Calculated properties

Formula & Space group & System & Method & Remark & Result & measured \\
\hline
rhombohedral AsCuSnTe & #160 & - & PET-OMAD-S (machine-learned potential) & - & modulus of rigidity (Hill average) 19.06 GPa; E_Hill 51.30 GPa; elastic stiffness coefficient c11 84.51 GPa; elastic stiffness coefficient c12 46.99 GPa; elastic stiffness coefficient c13 35.12 GPa; elastic stiffness coefficient c33 96.41 GPa & - \\
cubic AuK & #225 & - & PBEsol & - & cell volume per atom 36 Å³ per atom & - \\
CsLiZnS2 & I-4m2 & - & PBEsol & - & formation energy per atom -1.2 eV per atom & - \\
tetragonal In₂MoTi₃ & #123 & - & r2SCAN & - & resistivity ρ at 300 K 105 μΩ cm & - \\
rhombohedral BrCa₂N & #160 & - & PET-OMat-S (machine-learned potential) & - & incompressibility 53 GPa & - \\
η-AuSn4 & Ccce & +1.6% uniaxial strain along [001] & HSE06 & - & cell volume per atom 26 Å³ per atom & unstrained AuSn4 (Aea2): volume = 24.84 Å³/atom (diffraction) \\
trigonal Ca₂O₃Sr & #164 & at a pressure of 2 GPa & HSE06 & - & calculated lowest direct band-gap energy E_dir 5.266 eV & - \\
monoclinic CsI₆K₂Tl₃ & #8 & - & MACE-MPA-0 (machine-learned potential) & - & modulus of rigidity (Hill average) 4.98 GPa; E_Hill 12.90 GPa; maximum zone-centre phonon frequency ω_max of the modelled cell 87.22 cm⁻¹; formation energy referenced to the R3m phases of KTlI₂ and CsTlI₂ 3.624 meV per atom; isotropic Poisson ratio (VRH) 0.296; isotropic aggregate VP 1.951 km/s & - \\
orthorhombic N₃TiZr₂ & #71 & - & PBEsol & - & wavenumber of the lowest-lying optical phonon at the Brillouin zone centre (negative if imaginary) 168.1 cm⁻¹; electron-phonon coupling constant λ 0.817; conduction-electron mean free path at 300 K 3.920 nm & - \\
rhombohedral Ba₂PdRh & #160 & uniaxial [11̄00] strain of +0.75% & r2SCAN & - & average Poisson strain -0.243 % & - \\
ZnCd2Hg3Te6 & P3m1 & - & PBEsol & - & modulus of rigidity (Hill average) 14.68 GPa; E_Hill 39.50 GPa; elastic stiffness coefficient c11 65.36 GPa; elastic stiffness coefficient c12 32.50 GPa; elastic stiffness coefficient c13 28.82 GPa; elastic stiffness coefficient c33 71.95 GPa & - \\
RbKCa2Sb2 & P4mm & - & HSE06 & doubtful & harmonic mean of the directional hole effective masses 2.061 mₑ & - \\
trigonal Hf₂PtS₆ & #164 & uniaxial [112̄0] strain of +2% & HSE06+D3 & - & average Poisson strain -0.446 % & - \\
tetragonal Ba₂F₂HgTe₂ & #115 & - & SevenNet-0 (machine-learned potential) & - & wavenumber of the lowest-lying optical phonon at the Brillouin zone centre (negative if imaginary) 26.47 cm⁻¹ & - \\
tetragonal Rh₂RuZn & #123 & - & SCAN & - & formation energy per atom -0.2 eV per atom & - \\
NaTaN2 & I-42d & - & PET-MAD-S 1.6+D3(BJ) (machine-learned potential) & - & wavenumber of the lowest-lying optical phonon at the Brillouin zone centre (negative if imaginary) 141.1 cm⁻¹; directionally averaged lattice thermal conductivity κL at 300 K 7.251 W/m-K; κL perpendicular to c at 300 K 6.589 W/m-K; c-axis component of the lattice thermal conductivity tensor at 300 K 8.576 W/m-K; mean phonon thermal conductivity κph at 300 K, excluding phonon-isotope scattering 7.257 W/m-K & - \\